{"formula": "tetragonal LuAs₂O₄Cl", "sg": "P4/mmm", "xc": "PBEsol", "volume per atom [Å^3/atom]": 13.4}
{"formula": "ZnS", "sg": "P6222", "xc": "B3LYP", "computed min. direct gap [eV]": 3.136, "expt.": "ZnS (β, zincblende, F-43m): band gap = 3.84 eV"}
{"formula": "rhombohedral WMoO₆", "sg": "R3m", "case": "at 2 gigapascals", "xc": "revPBE0", "volume per atom [Å^3/atom]": 14.0}
{"formula": "orthorhombic Co₂MnNiB₂", "sg": "Fmm2", "case": "shear strain of +2.25% between the [001] and [100] directions", "xc": "AM05", "magnetic moment per atom [μB per atom]": 0.81}
{"formula": "PbB2HfSe6", "sg": "R-3", "xc": "HSE06", "volume per atom [Å^3/atom]": 25.4}
{"formula": "cubic Be₄Se₃O", "sg": "P4̄3m", "case": "uniaxially strained by -1% along [110]", "xc": "r²SCAN", "wavenumber of the lowest-lying optical phonon at the Brillouin zone centre (negative if imaginary) [1/cm]": 153.8, "average electronic part of the relative permittivity": 5.499, "mean long-wavelength refractive index": 2.345}
{"formula": "Zr5Ag", "sg": "P4/mmm", "xc": "PBEsol", "DOS near EF (about ±0.2 eV) [states/eV per atom]": 1.040, "Hill-averaged shear modulus GH [GPa]": 38.39, "Hill-averaged Young's modulus [GPa]": 102.3, "elastic stiffness c11 [GPa]": 156.1, "elastic stiffness c12 [GPa]": 53.34, "elastic stiffness c13 [GPa]": 91.17}
{"formula": "monoclinic Cs₂RbKF₄", "sg": "P2/m", "xc": "HSE06", "remark": "without LO-TO splitting", "highest optical phonon frequency at Γ [1/cm]": 240}
{"formula": "monoclinic Ca₂ZrTiN₄", "sg": "P2/m", "case": "at 4 gigapascals", "xc": "GW (G0W0 from r²SCAN)", "computed VBM–CBM gap [eV]": 0.92}
{"formula": "K2ClBr", "sg": "P4/mmm", "xc": "HSE06", "ρ [g/cc]": 2.319, "average nearest-neighbor distance [Å]": 3.259, "lattice parameter a [Å]": 4.611, "c [Å]": 6.519, "mean K-site bond distance (CN = 6) [Å]": 3.260}
{"formula": "3R-gallium(II) selenide", "case": "uniaxially strained by +2% along [11̄00]", "xc": "SevenNet-l3i5+D3(BJ) (machine-learned potential)", "volume per atom [Å^3/atom]": 24.8, "expt.": "unstrained GaSe (P63/mmc): volume = 24.13 Å³/atom (diffraction)"}
{"formula": "hexagonal Ta₄GaZnC₂", "sg": "P6̄m2", "xc": "PBEsol", "DOS near EF (about ±0.2 eV) [states/eV per atom]": 0.348, "Hill-averaged shear modulus GH [GPa]": 118.2, "Hill-averaged Young's modulus [GPa]": 296.5, "elastic stiffness c11 [GPa]": 362.3, "elastic stiffness c12 [GPa]": 122.7, "elastic stiffness c13 [GPa]": 134.5}
{"formula": "tetragonal ZnCd₃S₄", "sg": "I4̄2m", "xc": "MS1", "computed min. direct gap [eV]": 1.718}
{"formula": "BaZrAs2O8", "sg": "C2/m", "case": "on the lattice of BaTiAs2O8", "xc": "HSE12+SOC", "computed VBM–CBM gap [eV]": 6.49}
{"formula": "In2AsBi", "sg": "I-42d", "xc": "PBEsol", "volume per atom [Å^3/atom]": 32.7}
{"formula": "cubic IrPdCuGa", "sg": "F4̄3m", "case": "at 10 gigapascals", "xc": "optB88-vdW", "remark": "without LO-TO splitting", "highest optical phonon frequency at Γ [1/cm]": 229}
{"formula": "orthorhombic Ca₃PI₃", "sg": "Pmm2", "xc": "B1WC", "computed min. direct gap [eV]": 3.084}
{"formula": "cubic Ba₂ZnSeO₆", "sg": "Fm3̄m", "case": "(001)-plane biaxial strain: +1.2%", "xc": "PBEsol", "wavenumber of the lowest-lying optical phonon at the Brillouin zone centre (negative if imaginary) [1/cm]": 105.5}
{"formula": "rhombohedral YAl₃O₆", "sg": "R3", "case": "uniaxially strained by +1.5% along [0001]", "xc": "r²SCAN", "average transverse strain [%]": -0.253}
{"formula": "monoclinic Li₂AgAuS₂", "sg": "C2/m", "xc": "rev-vdW-DF2", "computed VBM–CBM gap [eV]": 1.50}
{"formula": "tetragonal ZrTaPt", "sg": "P4/nmm", "xc": "PBEsol", "DOS near EF (about ±0.2 eV) [states/eV per atom]": 0.742, "Hill-averaged shear modulus GH [GPa]": 35.13, "Hill-averaged Young's modulus [GPa]": 98.62, "elastic stiffness c11 [GPa]": 217.6, "elastic stiffness c12 [GPa]": 143.1, "elastic stiffness c13 [GPa]": 157.0}
{"formula": "SrPtAs2O8", "sg": "C2/m", "xc": "PBEsol", "remark": "without LO-TO splitting", "highest optical phonon frequency at Γ [1/cm]": 898}
{"formula": "orthorhombic AgNCO", "sg": "Cmcm", "case": "(100)-plane biaxial strain: +2%", "xc": "GLLB-SC", "computed VBM–CBM gap [eV]": 3.29, "expt.": "unstrained AgNCO (Cmcm): optical gap = 4.0 eV (optical)"}
{"formula": "orthorhombic CsRb₃TeHI", "sg": "Imm2", "case": "shear strain of +1.5% between the [100] and [010] directions", "xc": "DD-PBE0", "computed min. direct gap [eV]": 3.901}